{"formula": "rhombohedral ordered ZnS0.5Se0.5", "sg": "No. 160", "case": "pressure: 3 GPa", "xc": "SevenNet-l3i5+D3(BJ) (machine-learned potential)", "volume [Å³/atom]": 20.3}
{"formula": "orthorhombic K4HfCO6", "sg": "No. 44", "xc": "PBEsol", "volume [Å³/atom]": 17.4}
{"formula": "zircon-type GdVO4", "case": "(110) in-plane biaxial strain of -1%", "xc": "PBE", "volume [Å³/atom]": 14.0, "expt.": "unstrained GdVO4 (I41/amd): volume = 13.86 Å³/atom (293 K, diffraction)"}
{"formula": "monoclinic ordered WS0.25Se1.75", "sg": "No. 6", "xc": "PBE+D3(BJ)", "volume [Å³/atom]": 19.6}
{"formula": "BaPbS2", "sg": "R-3m", "case": "-3% uniaxial strain along [11-20]", "xc": "PBEsol", "volume [Å³/atom]": 28.6}
{"formula": "trigonal Ta2Si3C5", "sg": "No. 156", "case": "uniaxial strain ε = +0.75% along [0001]", "xc": "MACE-MPA-0 (machine-learned potential)", "volume [Å³/atom]": 11.9}
{"formula": "monoclinic TaNbO5", "sg": "No. 10", "xc": "PET-OMAD-S+D3(BJ) (machine-learned potential)", "volume [Å³/atom]": 12.1}
{"formula": "monoclinic NbWV2O8", "sg": "No. 10", "case": "uniaxial strain ε = -1.5% along [100]", "xc": "PBE", "volume [Å³/atom]": 11.0}
{"formula": "monoclinic Sb4P3I3", "sg": "No. 6", "case": "pressure: 2 GPa", "xc": "MACE-MPA-0 (machine-learned potential)", "volume [Å³/atom]": 29.5}
{"formula": "quartz-type GeO2", "xc": "rigid-ion Morse (force field)", "volume [Å³/atom]": 16.6, "expt.": "volume = 13.54 Å³/atom (298 K, diffraction)"}
{"formula": "rhombohedral AgCu4CoSn2", "sg": "No. 160", "xc": "PBEsol", "volume [Å³/atom]": 14.3}
{"formula": "WMo2", "sg": "P-3m1", "xc": "SCAN", "volume [Å³/atom]": 15.5}